Simulation summary

## Bi1 Ga1 Sn2 [No. 122]
r2SCAN+rVV10 results
width of the energy window where the principal components of Re ε differ in sign: 0.00 eV
CIE 1976 a,b chroma: 5
L*: 72.7
CIELAB red–green component: -1
yellowness (b*): -5
lowest of the three principal plasma energies: 1.53 eV

## Cu3PS4 [Pmn21]
PBEsol results
volume: 17 Å3/atom
measured: volume 17.52 Å³/atom (diffraction)

## Ca2AgSi3 [Fmmm], (111) surface
r2SCAN results
surface formation energy: 0.9 J/m²

## Cu3(OH)2F4 [P21/c]
r2SCAN+U+rVV10 results
bulk modulus B_0: 75 GPa

## Ge2Te3 [R-3]
HSE06 results
volume: 38 Å3/atom

## MgSiN2 [Pna21], temperature: 300
Boltzmann equation in PET-MAD, on a structure that the potential relaxed and DFT didn't results
relative coherence contribution to the lattice thermal conductivity at 300 K (BTE, machine-learned potential): 1.00 %
proportion of heat-carrying phonon scattering due to 4-phonon interactions at 300 K (Peierls-Boltzmann equation, machine-learning force field): 2.0 %
phonon mean free path at which the normalized cumulative κ_L reaches 0.5 (BTE with an MLFF, T = 300 K): 179.7 nm
lattice thermal conductivity κ_a at 300 K (Boltzmann transport, ML potential): 46.27 W/(m K)
MLIP-based phonon thermal conductivity in the b direction at 300 K from Boltzmann transport theory: 49.75 W/(m K)
MLIP-based BTE lattice thermal conductivity along c at 300 K: 49.44 W/(m K)

## Cu2 Hg1 S1 Si1 Te3 [No. 8]
HSE06 results
computed smallest direct gap: 0.91 eV

## Fe1 Ge3 Mn2 [No. 65]
r2SCAN results
shear modulus of elasticity: 84 GPa
Young's modulus E: 206 GPa

## hcp scandium [No. 194]
r2SCAN results
maximum local magnetic moment: 0.45 μB
saturation magnetic polarisation J_s: 0.32 T
Fermi-level spin polarization magnitude: 16 %
energetic preference for ferromagnetism over the lowest-lying alternative ordering: 14 meV per magnetic atom

## chalcopyrite copper gallium sulfide
ensemble Monte Carlo (on r2SCAN's valleys corrected by HSE06) results
electron drift velocity reduction from E_peak to 2E_peak: 30 %
electron peak velocity v_peak: 1.745 10⁷ cm/s
applied field needed to bring electrons to 90% of their highest drift velocity: 27 kV/cm
electron mobility parallel to the electric field (Monte Carlo): 1000 cm²/Vs
field E_peak of maximum electron drift velocity: 38 kV/cm
average electron energy at 100 kV/cm: 0.635 eV

## Al1 Cd1 Sb1 Te1 [No. 29]
r2SCAN results
remark: without LO-TO splitting
top zone-centre optical mode: 316 1/cm

## Sb1 Sn4 Te7 [No. 164]
r2SCAN+rVV10 results
crystallographic density D_x: 6.43 g cm⁻³
decomposition energy ΔE_d (compound minus competing phases): 5 meV atom⁻¹
energy of cohesion: 3.07 eV per atom
density of states at the Fermi level: 0.45 per eV per atom

## BaY2F8 [C2/m]
r2SCAN results
crystallographic density D_x: 5.04 g cm⁻³
decomposition energy ΔE_d (compound minus competing phases): -6 meV atom⁻¹
energy of cohesion: 6.01 eV per atom
measured: density 4.97 g/cm³ (monoclinic, single crystal)

## B1 Ba3 O3 P1(10-12) [No. 194]
r2SCAN+rVV10 results
remark: may be polar
surface formation energy: 1.1 J/m²

## Ir1 Mo5 V6(001) [No. 71]
r2SCAN results
surface formation energy: 2.9 J/m²

## alpha-cuprous aluminum tetrachloride
r2SCAN results
bulk modulus B_0: 15 GPa